HSE12s predicts that Ge2MnSe4 (space group R-3m) (at 2 GPa) has a net magnetic moment of 0.57 μB per atom.
r²SCAN predicts that CdCl6RhTl (space group P312) (biaxially strained by +1% in the (10-10) plane) has an energy relative to the unstrained cell of 0.524 meV/atom and a mean in-plane stress, positive in tension of 0.293 GPa.
WC predicts that LaPt3 (space group Pm-3m) has a volume of 18.3 Å³ per atom. Measurements on LaPt3 (Pm-3m) find a volume of 16.91 Å³/atom (diffraction).
r2SCAN+D3(BJ) predicts that InSSbSe2 (space group P3m1) ([11-20]–[1-100] shear strain: +4.5%) has a mean distance to the nearest neighbour of 2.678 Å, a shortest distance from In to its first shell of neighbours of 2.639 Å and a longest distance from In to its first shell of neighbours of 3.052 Å.
HSE12s predicts that AlAs4BGaIn (space group Pm) has a calculated smallest direct gap of 0.482 eV and a hole mass (harmonic mean over directions) of 0.130 m_e.
HSE06 predicts that K2TeO4 (space group I4/mmm) has a density of 4.294 g/cm³, a mean distance to the nearest neighbour of 2.140 Å, a lattice constant a of 3.940 Å, a lattice constant c of 13.44 Å and a mean distance from the K site to its 9 nearest neighbours of 2.837 Å.
r2SCAN+D3(BJ) predicts that As4SiSnZn2 (space group I-4) has a calculated band gap of 0.96 eV.
PBEsol+U+D3(BJ) gives BiMg2O6Sb (space group R-3) (remark: without LO-TO splitting) a highest zone-center phonon frequency of 688 cm⁻¹.
PBEsol+DMFT gives aluminium vanadate (AlVO4) (space group Cmcm) a largest lasting moment of a d shell in the paramagnet of 0.064 μB and a largest instantaneous moment of a d shell of 1.472 μB.
DD-RSH-CAM predicts that KSr2O6I (space group R-3) (-1.5% biaxial strain in the (11-20) plane) has a calculated band gap of 7.16 eV.
MACE-MPA-0 (machine-learned potential) gives Ti2Pt3 (space group C2/m) (remark: without LO-TO splitting) a highest zone-center phonon frequency of 243 cm⁻¹.
SOGGA gives HfK2Se4Sn (space group P2/m) ([100]–[010] shear strain: +2.25%) an energy relative to the unstrained cell of 1.347 meV/atom and a shear stress of 0.709 GPa.
B1WC gives Cd2SnO4 (space group Pbam) (+3.6% shear strain between [001] and [010]) a calculated smallest direct gap of 1.891 eV.
PBEsol predicts that GaAl3As3Sb (space group Cm) has a bulk modulus of 66 GPa.
PBEsol gives GaIn2Te3 (space group P-3m1) (biaxially strained by +2% in the (0001) plane) a resistivity times mean free path, ρλ (along c) of 15.81 10⁻¹⁶ Ω m² and a mean in-plane stress, positive in tension of 0.898 GPa.
r²SCAN predicts that CdGeK2S4 (space group C2) (lattice fixed to that of K2CdSnS4) has a calculated smallest direct gap of 2.695 eV.